Simulation summary

crystal; symmetry; system; theory; remark; atomic volume [Å3/atom]; lab value
RhAu8; I4/mmm; +3% uniaxial strain along [001]; SOGGA; -; 16.4; -
K2TiN2; P-3m1; -; GAM; -; 18.8; -
monoclinic Ta3NiO8; Cm, No. 8; -; r2SCAN; -; 13.0; -
monoclinic PdNi2BiIn6; Pm, No. 6; -; r2SCAN; -; 22.4; -
V2Si; I4/mcm; -; PET-OMat-S (machine-learned potential); -; 13.4; -
orthorhombic GeSiC; Ima2, No. 46; at p = 3 GPa; PET-OMAD-S (machine-learned potential); -; 13.2; -
cubic AgCu7; Fm-3m, No. 225; -; GFN1-xTB (tight binding); -; 14.6; -
WZrSTe3; P3m1; -; rev-vdW-DF2; -; 26.2; -
AuRhGeS4; Imma; -2.25% biaxial strain in the (100) plane; r2SCAN; -; 18.1; -
rhombohedral Be2Zn5S7; R3m, No. 160; (0001) plane strained biaxially by +2%; PET-MAD-S 1.6 (machine-learned potential); -; 18.7; -
monoclinic Mn5B2; C2/c, No. 15; [010] axis strained uniaxially by +3%; CHGNet 0.3.0 (machine-learned potential); -; 9.4; -
monoclinic Pt2Pd2Fe5; C2/m, No. 12; -; MACE-MPA-0 (machine-learned potential); -; 13.9; -
tetragonal FeCo7; P4/mmm, No. 123; -; PBEsol; -; 10.5; -
rhombohedral KReBr6; R-3, No. 148; (0001) plane strained biaxially by -3%; r2SCAN; -; 32.3; -
triclinic C17H13F3O5S; P-1, No. 2; -; CHGNet 0.3.0+D3(BJ) (machine-learned potential); -; 9.8; volume 10.85 Å³/atom (273 K, diffraction)
triclinic SrAg2SiTe3Se; P1, No. 1; -; r2SCAN; -; 29.6; -
tetragonal Sr2CoO3Cl; P4/nmm, No. 129; ferromagnetic order; r2SCAN+rVV10; doubtful: the run may have ended in a false, metastable or unconverged electronic or spin state; 15.2; Sr2CoO3Cl (P4/nmm): volume 15.57 Å³/atom (diffraction)
VFe6Ni7; P4/mmm; at 1.5 GPa; r2SCAN; -; 11.1; -
tetragonal Fe6InSb; P4/mmm, No. 123; -; PET-OMat-S (machine-learned potential); -; 13.7; -
trigonal RbCaSbBr6; P-31c, No. 163; -; AM05; -; 39.7; -
cubic YNiZn4; F-43m, No. 216; -; PBEsol; -; 15.3; -
FeSn8; P-62m; -; r2SCAN+rVV10; -; 24.6; -
Ag; Fm-3m; -; LDA; -; 16.1; volume 17.05 Å³/atom (293 K, diffraction)
monoclinic La4CoAg2; C2/m, No. 12; at p = 6 GPa; r2SCAN+SOC; -; 24.3; -